Simulation summary

C₁₀H₈N₂Te₂ (No. 14) by DD-r2SCANH -> computed minimum vertical band gap 4.163 eV
C₃H₃BrN₂O₃ (No. 11) by RS-DDH -> computed minimum vertical band gap 5.992 eV
N₂OTaY (No. 46) by DFT-HSE06 -> computed minimum vertical band gap 2.284 eV; vs experiment: N2OTaY (alloy, Pnma): band gap = 2.1 eV (diffuse reflectance)
GeNO₂Sc (No. 74) by DFT-HSE06 -> computed minimum vertical band gap 2.507 eV, harmonic average of the effective mass of holes over crystal directions 0.714 m_e
N₂Se₂Sr₅ (No. 12) by DD-RSH-CAM -> computed minimum vertical band gap 1.997 eV
AlInS₂Se (No. 36) by DFT-r2SCAN -> computed minimum vertical band gap 2.345 eV
F₆GaTl (No. 148), -1.5% biaxial strain in the (0001) plane by revM06 -> computed minimum vertical band gap 7.325 eV
α-F₂Kr by r2SCAN+D3(BJ) -> computed minimum vertical band gap 3.675 eV
MgS₃Sr₂ (No. 164) by WC -> computed minimum vertical band gap 2.933 eV
Pt₂S₃Se₃Ti (No. 156), on the lattice of ZrPt2S3Se3 by HSE06+D3 -> computed minimum vertical band gap 0.866 eV
Ba₄LiNb₂O₁₂Ta (No. 139) by evGW@r2SCAN -> computed minimum vertical band gap 4.873 eV
AgCdCuSe₄Si (No. 82) by DFT-r2SCAN -> computed minimum vertical band gap 0.658 eV
C7H5N (Pc) by GW (G0W0@r2SCAN) -> computed minimum vertical band gap 6.188 eV
ordered AlAs₀.₈Sb₀.₂ (No. 44), +2.4% biaxial strain in the (001) plane by DFT-HSE06 -> computed minimum vertical band gap 1.609 eV, elastic strain energy 9.350 meV per atom, ⟨σ∥⟩ (tension positive) 2.516 GPa
pyrite-type GeN₂ by MS2 -> computed minimum vertical band gap 3.259 eV
MgHg2S3 (Cc), -2.4% uniaxial strain along [010] by CAM-B3LYP -> computed minimum vertical band gap 4.183 eV